Simulation summary

Calculations on a neutral Cu-site vacancy ($\mathrm{V_{Cu}}$) in Ag$_{2}$CuAl$_{2}$ in R3m (35-atom cell) with r2SCAN+SOC yield a density of states N(E) averaged over approximately E$_{F}$ ± 0.4 eV of 0.296 states/eV per atom. Calculations on Ti substituting for La in KLaS2 in R-3m (1 in 7) with DFT-PBEsol (remark: doubtful) yield a calculated width of the largest electronic gap close to E$_{F}$ of 1.919 eV. In the lab, KLaS2 (R-3m) shows an optical gap of 3.82 eV (at room temperature, from the photoluminescence excitation spectrum, on a lightly Eu-doped single crystal).